DFT results

At the PBEsol+U level, Ni2O6ScTa (R3) shows a net magnetization of 0.0 Bohr magnetons per atom.
At the r²SCAN level, Co8InZr3 (P3m1) (FM state) shows a net magnetization of 0.9 Bohr magnetons per atom.
According to r²SCAN, AuSb2U (P4/nmm) (+3% biaxial strain parallel to (001)) has a net magnetization of 0.0 Bohr magnetons per atom. Experimentally, unstrained AuSb2U (P4/nmm) has a saturation moment per atom of 0.2 μB (1.9 K, spontaneous magnetization).
At the LDA level, Au3CoIn3Sn (Pmm2) (FM state) shows a net magnetization of 0.1 Bohr magnetons per atom.
At the r²SCAN level, Co2Ag2Ir3 (Cm) shows a net magnetization of 0.8 Bohr magnetons per atom.
At the mTASK level, FeO4P (I4_1/a) (pressurized to 6 GPa) shows a net magnetization of 0.8 Bohr magnetons per atom.
At the HSE level, CoGe2Pt2Ti (P-6m2) (pressurized to 3 GPa) shows a net magnetization of 0.3 Bohr magnetons per atom.
According to r²SCAN, FeCo2Ni2Pt (Amm2) (Amm2 order with 57% unlike pairs) has a net magnetization of 1.4 Bohr magnetons per atom.
According to r²SCAN, Co4Ga2MgTa (P4/mmm) has a net magnetization of 0.2 Bohr magnetons per atom.
At the optPBE-vdW level, IrCo5Ag2 (Amm2) shows a net magnetization of 1.2 Bohr magnetons per atom.
At the GGA-PBEsol level, Ag3Ni5 (Fmmm) (-1.2% uniaxial strain parallel to [100]) shows a net magnetization of 0.3 Bohr magnetons per atom.
At the rMS-RPBEl level, Ir4MnSc (F-43m) (remark: not the ground state) shows a net magnetization of 0.8 Bohr magnetons per atom.
According to LDA, Co4GeHf5 (P4/mmm) (remark: doubtful) has a net magnetization of 0.0 Bohr magnetons per atom.
According to r²SCAN, γ-Ni2O4Si (pressurized to 20 GPa) has a net magnetization of 0.6 Bohr magnetons per atom.
At the HSE12s level, GdTaO4 (P2/c) shows a net magnetization of 1.2 Bohr magnetons per atom. As measured, GdTaO4 (C2/c) has a saturation moment per atom of 1.147 μB (powder, saturating magnetisation at 2 K and 9 T).
At the r²SCAN level, CuAl2O4 (Fd-3m) (at 9 GPa) shows a net magnetization of 0.1 Bohr magnetons per atom.